Ti3Co2Al [P4/mmm] by DFT-PBEsol → volume per atom 14 A^3/atom
Ba-Pt-Cu compound Ba2PtCu [R3m, #160] by PET-MAD-S 1.6 (machine-learned potential) → volume per atom 36 A^3/atom
TbScGe [I4/mmm] by SevenNet-l3i5 (machine-learned potential) → volume per atom 23 A^3/atom
Ba2CN2Br2 [C2/m] by PET-OMat-S (machine-learned potential) → volume per atom 28 A^3/atom
Co2WSi2 (cobalt tungsten silicide) [Fmmm, #69] by DFT-PBEsol → volume per atom 12 A^3/atom
Ni12In2AlGa [I4/mmm] by SevenNet-l3i5 (machine-learned potential) → volume per atom 12 A^3/atom
InAl2Ga3PAs5 [Cm, #8] by DFT-PBEsol → volume per atom 23 A^3/atom
TiCr2MnO8 (titanium chromium manganese oxide) [Cm, #8] by r2SCAN+rVV10 → volume per atom 11 A^3/atom
Mg4CdTe5 [R3m] by DFT-PBEsol → volume per atom 34 A^3/atom
ScHOSe [P2_1/m, #11] by DFT-PBEsol → volume per atom 14 A^3/atom
BiAs3Se3O4 [Amm2, #38] by SevenNet-l3i5 (machine-learned potential) → volume per atom 17 A^3/atom
Cs2CeCl6 (cesium cerium chloride) [P-3m1, #164] by hybrid DFT (HSE06) → volume per atom 35 A^3/atom [measured: volume = 32.48 Å³/atom (diffraction)]
BaSI [C2/m, #12] by PET-OMat-S (machine-learned potential) → volume per atom 39 A^3/atom
Zr-Sn compound Zr2Sn [Pnma, #62] by r2SCAN+SOC → volume per atom 22 A^3/atom
AgCu2AsS4 [Pmn2_1, #31] by PET-OMat-S (machine-learned potential) → volume per atom 20 A^3/atom
Mg3Y3PtCu2 [P-62m] by MS-B86bl → volume per atom 22 A^3/atom
CaCo2Sb2 [I4/mmm] by DFT (r2SCAN) → volume per atom 20 A^3/atom
Cs3AgAuI (cesium silver gold iodide) [C2/c, #15] by DFT-PBEsol → volume per atom 51 A^3/atom
Mn2Fe2Pd3Ni [F222] by SevenNet-0 (machine-learned potential) (remark: doubtful: it relaxed to a cell whose proportions differ from the given one's by over 8%) → volume per atom 14 A^3/atom
Ca-Ir-Ga-Al compound CaIrGaAl [C2/m, #12] by DFT (r2SCAN) → volume per atom 20 A^3/atom
Ni-Au-Pb compound Ni3AuPb6 [C2/m, #12] by DFT (r2SCAN) → volume per atom 23 A^3/atom
Mg3La [P63/mmc] by PET-OMat-S (machine-learned potential) → volume per atom 27 A^3/atom [measured: Mg3La (Fm-3m): volume = 26.29 Å³/atom (diffraction)]
Be2ZnSe3 (beryllium zinc selenide) [Cc, #9] by DFT (r2SCAN) → volume per atom 19 A^3/atom
Zr6Ga2Al [P-62m] by DFT (r2SCAN) → volume per atom 21 A^3/atom